Calculated properties

[DFT (PBEsol)] gamma-magnesium orthosilicate, +0.8% uniaxial deformation along [001]: cell volume per atom = 9 Å³/atom; vs measured: unstrained Mg2SiO4 (Fd-3m): volume = 9.36 Å³/atom (diffraction)
[DFT (r2SCAN)] rutile stannic oxide (P42/mnm): cell volume per atom = 12 Å³/atom; vs measured: volume = 11.97 Å³/atom (diffraction)
[non-SCC DFTB (tight binding)] beta-cristobalite SiO2 (I-42d), +2% uniaxial strain along [001]: cell volume per atom = 14 Å³/atom; vs measured: unstrained SiO2 (P3121): volume = 12.58 Å³/atom (diffraction)
[DFT (PBEsol)] InSc2N3 (I4/mmm), ε_biax = -0.75% in the (001) plane: cell volume per atom = 12 Å³/atom